Simulation summary

PBE+D3(BJ) gives orthorhombic CuTe a theoretical band gap of 0.0 eV. PBE+D3(BJ) predicts that LiGaCl4 (space group C2/m) (+3% uniaxial strain along [010]) has a theoretical band gap of 3.2 eV. GW (G₀W₀@PBE) gives ScInGa2O6 (space group R3) a theoretical band gap of 4.4 eV. HSE06 gives HfO6Si2 (space group C222) (pressurized to 2 GPa) a theoretical band gap of 6.7 eV. LDA gives Ge3Hf3N8 (space group Pm) a theoretical band gap of 1.4 eV. GGA-PBE gives zirconium ruthenium platinum silicide (ZrRuPtSi2) (space group I-4m2) a theoretical band gap of 0.0 eV. rev-vdW-DF2 gives AlAsGaSb (space group Pmm2) (remark: doubtful: the gap is so narrow that the bands may be crossed or inverted) a theoretical band gap of 0.1 eV. HSE06 predicts that a two-dimensional (2D) nanosheet of I2Te2Zr has a theoretical band gap of 1.7 eV. HSE06@PBE predicts that zinc tungsten oxide (ZnWO4) (space group C2/c) has a theoretical band gap of 4.9 eV. vdW-DF-cx gives TaWMo2As4 (space group Pmm2) (on the lattice of TaWMo2P4) a theoretical band gap of 0.0 eV. Experiment gives unstrained CuI (F-43m) a band gap of 3.1 eV (approximate value). PBE+D3(BJ) predicts that copper iodide (CuI) (space group P4/nmm) (uniaxially strained by +2% along [110], zero transverse strain) has a theoretical band gap of 1.5 eV. When Al0.25Ga0.75N (alloy) is measured, the optical gap is 4.2 eV (film, nanostructure, 10 K, approximate absorption edge, waveguide layer in GaN quantum dot heterostructure, photoluminescence excitation). revPBE gives aluminum gallium nitride (AlGa3N4) (space group Cm) a theoretical band gap of 2.7 eV. HSE06@PBE gives zinc cadmium oxide (Zn2CdO3) (space group Cmc2_1) a theoretical band gap of 1.8 eV. Experimentally, InGaP2 (alloy, F-43m) has a band gap of 1.9 eV (295 K). HSE06 predicts that indium gallium phosphide (InGaP2) (space group P3m1) has a theoretical band gap of 1.5 eV. GW (G₀W₀@PBE) gives cubic Cl3CsPb (space group Pm-3m) ((111)-plane biaxial strain: +1.6%, cell clamped out of plane) a theoretical band gap of 3.3 eV. GGA-PBE gives BaHfO6SrTi (space group Cm) (+2% [001] uniaxial strain) a theoretical band gap of 2.4 eV. r²SCAN gives cadmium lead tin sulfide (Cd2PbSnS4) (space group Cmmm) a theoretical band gap of 0.0 eV. LDA predicts that sodium bismuth hafnium oxide (NaBiHf2O6) (space group Fm-3m) has a theoretical band gap of 0.9 eV. GW (G₀W₀@PBE) predicts that Se2TeY2 (space group I-4m2) has a theoretical band gap of 1.4 eV. HSE06@PBE predicts that SnSi3C4 (space group Cm) has a theoretical band gap of 2.9 eV. LDA gives Mo3S7SeV (space group Cm) (shear strain of +2.25% between the [001] and [010] directions) a theoretical band gap of 0.0 eV. LAK predicts that AgBiO2 (space group R-3m) has a theoretical band gap of 1.3 eV. As measured, K3Sb (P63/mmc) has a band gap of 1.1 eV (hexagonal, Na3As type, n-type). HSE06 gives potassium antimonide (K3Sb) (space group P6_3/mmc) a theoretical band gap of 1.0 eV. GGA-PBE gives SSe3TeZn5 (space group Imm2) (+1.6% (001) biaxial strain) a theoretical band gap of 1.0 eV. GGA-PBE predicts that LiAu3 intermetallic (space group I4/mmm) ((001)-plane biaxial strain: +2.25%, cell clamped out of plane) has a theoretical band gap of 0.0 eV. GGA-PBE gives Heusler MnNi2Sn ((111)-plane biaxial strain: -2.25%, cell clamped out of plane) a theoretical band gap of 0.0 eV. GGA-PBE predicts that HfNb4C2N3 (space group R3m) (at 4 GPa) has a theoretical band gap of 0.0 eV. PBE0+D4 predicts that Cl4CuSb (space group P2/m) has a theoretical band gap of 2.9 eV. SCAN predicts that zirconium titanium niobium nitride (ZrTiNb4N6) (space group C2) has a theoretical band gap of 0.0 eV. In the lab, Mg0.5Zn0.5O (alloy) shows a band gap of 4.5 eV (film, metastable solid solution). HSE06@PBE gives MgZnO2 (space group Pm) (-1% biaxial strain in the (010) plane) a theoretical band gap of 3.6 eV. r²SCAN predicts that WMo intermetallic (space group Cmme) (-1.6% (001) biaxial strain) has a theoretical band gap of 0.0 eV. RPBE gives La2Pd2ZnSn intermetallic (space group Pc) ((100)-plane biaxial strain: +2.4%, cell clamped out of plane) a theoretical band gap of 0.0 eV.